Computed values

r2SCAN, quasi-harmonic to first order gives ThCo$_{2}$Ni$_{3}$ (space group Cmmm, no. 65) a mean linear thermal expansion at 300 K by r2SCAN of 13.2 10⁻⁶/K, a mean linear thermal expansion from 300 to 1000 K by r2SCAN of 13.8 10⁻⁶/K, a mean Grüneisen parameter at 300 K by r2SCAN of 2.21 and a thermal pressure coefficient at 300 K by r2SCAN of 6.31 MPa/K.

Slack's formula on r2SCAN's elastic constants predicts that LaYO2(O2) (space group Cm) has a lattice thermal conductivity at 300 K by Slack's formula of 8.1 W/(m K).

r²SCAN predicts that TaNi4P2 (space group P42/mnm) has a ratio of the second-greatest to the greatest of the three principal plasma energies of 0.91, a share of sunlight that a flat surface absorbs of 44 %, a transmittance of daylight through a film 10 nm thick of 30 %, a plasmonic quality −ε1/ε2 at 633 nm of 0.00, a reflectance at 633 nm of 49 % and a contrast of the reflectance between polarisations at 633 nm of 6 points.

r²SCAN gives Ti$_{2}$ZnN MAX phase (spin-orbit: if heavy) a logarithmic mean energy of the phonons that couple of 18.0 meV, a London penetration depth without defects in r2SCAN, with any correction for spin-orbit coupling of 65 nm, a coherence length without defects in r2SCAN, with any correction for spin-orbit coupling of 484 nm, a spread of the superconducting gap over the Fermi surface in r2SCAN, with any correction for spin-orbit coupling of 224 % and a product of λ and the phonons' mean square energy in r2SCAN, with any correction for spin-orbit coupling of 412 meV².

r2SCAN+rVV10, harmonic predicts that CuHg$_{2}$AlTe$_{4}$ (space group I-4, no. 82) (element: Hg) has a root-mean-square displacement of Hg along one axis at 298 K by r2SCAN of 0.170 Å.

r²SCAN predicts that YAuSi (space group P63/mmc) has a formation energy of -0.92 eV per atom.

HSE gives MgCN2 (space group R-3m) a lattice thermal conductivity along a at 300 K by the Boltzmann equation in HSE06 of 19.80 W/(m K), a lattice thermal conductivity along b at 300 K by the Boltzmann equation in HSE06 of 19.80 W/(m K), a lattice thermal conductivity along c at 300 K by the Boltzmann equation in HSE06 of 25.84 W/(m K), a free path beyond which half of the heat is carried at 300 K by the Boltzmann equation in HSE06 of 19.3 nm, a mean lattice thermal conductivity with one isotope of each element at 300 K by the Boltzmann equation in HSE06 of 22.52 W/(m K) and a share of the heat-carrying phonons' scattering that is by four-phonon collisions at 300 K by the Boltzmann equation in HSE06 of 27.8 %.

r2SCAN+U+rVV10 predicts that Ca3Mo2O7 (space group Cc) has a volume of 12.6 Å³ per atom.

r²SCAN predicts that YCoCu (space group Imma, no. 74) has a density of 7.27 g/cm³, an energy above competing phases of 100 meV/atom, a cohesive energy of 4.34 eV/atom and a states at Fermi level of 0.54 per eV per atom.

r2SCAN+rVV10 predicts that the (10-1) surface of Bi2NiMnO6 (space group P21/c) has a surface energy of 1.19 J/m².

r2SCAN+rVV10 predicts that In$_{4}$AsSe$_{3}$(001) surface (space group I4/mmm, no. 139) has a surface energy of 0.47 J/m².

r²SCAN gives Rb$_{2}$HgSnSe$_{4}$ (space group I-42m, no. 121) a shear modulus of 12 GPa and a Young's modulus of 30 GPa.

r²SCAN gives AgCd$_{2}$AlTe$_{4}$ (space group I-4, no. 82) a net magnetic moment of 0.00 μB per atom.

r2SCAN+U+rVV10 gives Co$_{3}$Sb$_{4}$O$_{6}$F$_{6}$ (space group R3, no. 146) a largest atomic moment of 2.62 μB, a magnetisation of 0.00 T and a lead of parallel spins over the best other order of -32 meV per magnetic atom.

r2SCAN+rVV10 gives beta-diniobium nitride a density of 8.26 g/cm³, an energy above competing phases of -151 meV/atom, a cohesive energy of 7.22 eV/atom and a states at Fermi level of 0.37 per eV per atom. When Nb2N (phase not stated) is measured, the density is 8.31 g/cm³ (X-ray).

OFR2 gives diiron carbide (space group Pnnm, no. 58) a largest atomic moment of 1.67 μB, a magnetisation of 1.42 T, a size of the spin polarisation at Fermi level of 59 % and a lead of parallel spins over the best other order of 76 meV per magnetic atom. In the lab, Fe2C (χ, C2/c) shows a saturation moment per atom of 1.17 μB.

r²SCAN gives HfVF6 (space group Fm-3m) a largest atomic moment of 2.25 μB, a magnetisation of 0.00 T and a lead of parallel spins over the best other order of -4 meV per magnetic atom.

r2SCAN+U, Reuss's bound at 300 K gives calcite-type ferric borate (space group R-3c, no. 167) a Reuss bulk modulus at 300 K by r2SCAN+U of 181.5 GPa. Experimentally, it has a bulk modulus of 200.1 GPa (rhombohedral calcite-type, low-pressure high-spin, single crystal, 298 K, single-crystal XRD).

r2SCAN+rVV10 predicts that Ti4GaC2 (space group Cmcm) has a ratio of the second-greatest to the greatest of the three principal plasma energies of 0.60, a share of sunlight that a flat surface absorbs of 49 %, a transmittance of daylight through a film 10 nm thick of 25 %, a plasmonic quality −ε1/ε2 at 633 nm of 0.00, a reflectance at 633 nm of 46 % and a contrast of the reflectance between polarisations at 633 nm of 5 points.

r2SCAN+U predicts that Cu2NiSiO5 (space group C2/m) has a density of 4.81 g/cm³ and an energy above competing phases of 25 meV/atom.

Boltzmann equation in r2SCAN gives Zr$_{2}$N$_{2}$Po (space group P6$_{3}$/mmc, no. 194) (remark: without scattering by electrons; metallic, and in good metals electrons carry most of the heat; the lattice part leaves out scattering by electrons, so may be too high) a ratio of the best direction's lattice thermal conductivity to the worst's at 300 K by the Boltzmann equation in r2SCAN of 2.44, a lattice thermal conductivity in its worst direction at 300 K by the Boltzmann equation in r2SCAN of 5.78 W/(m K) and a mean lattice thermal conductivity in r2SCAN at 300 K of 11.32 W/(m K).

TASK predicts that LuTiSbO$_{6}$ (space group P312, no. 149) has a calculated excess of the least direct gap over the band gap in TASK of 0.04 eV.

r2SCAN+rVV10 predicts that Nb$_{3}$C$_{2}$ (space group Fddd, no. 70) has a shear modulus of 122 GPa and a Young's modulus of 313 GPa.

HSE predicts that Ga$_{2}$Ge$_{2}$O$_{7}$ (space group C2/c, no. 15) has a static dielectric constant of 8.4.

HSE predicts that Sr$_{3}$LaTa$_{3}$O$_{12}$ (space group R3m, no. 160) has a net magnetic moment of 0.00 μB per atom.

r2SCAN+rVV10 predicts that Be$_{4}$Te$_{3}$Se (space group P-4m2, no. 115) has a lattice thermal conductivity along a at 300 K by the Boltzmann equation in r2SCAN of 46.95 W/(m K), a lattice thermal conductivity along b at 300 K by the Boltzmann equation in r2SCAN of 46.95 W/(m K), a lattice thermal conductivity along c at 300 K by the Boltzmann equation in r2SCAN of 33.18 W/(m K), a free path beyond which half of the heat is carried at 300 K by the Boltzmann equation in r2SCAN of 125.4 nm, a mean lattice thermal conductivity with one isotope of each element at 300 K by the Boltzmann equation in r2SCAN of 59.90 W/(m K) and a share of the heat-carrying phonons' scattering that is by four-phonon collisions at 300 K by the Boltzmann equation in r2SCAN of 7.0 %.

r2SCAN+rVV10 predicts that the (112) surface of CaSeO4 (space group I41/a) has a surface energy of 0.78 J/m².

r²SCAN predicts that HfZr$_{2}$Co$_{9}$ (space group R-3m, no. 166) has a net magnetic moment of 0.92 μB per atom.

r²SCAN predicts that NdMn$_{4}$Al$_{8}$(111) surface (space group I4/mmm, no. 139) has a surface energy of 1.49 J/m².

DD-RSH-CAM with spin-orbit coupling predicts that delafossite cuprous aluminate (space group R-3m, no. 166) has a calculated excess of the least direct gap over the band gap by DD-RSH-CAM of 0.89 eV.

r²SCAN gives Pt$_{2}$InTe$_{3}$ (space group P-3m1, no. 164) a calculated band gap of 0.00 eV.

r²SCAN predicts that Nd$_{5}$AsSe$_{4}$(010) surface (space group Immm, no. 71) has a surface energy of 0.60 J/m².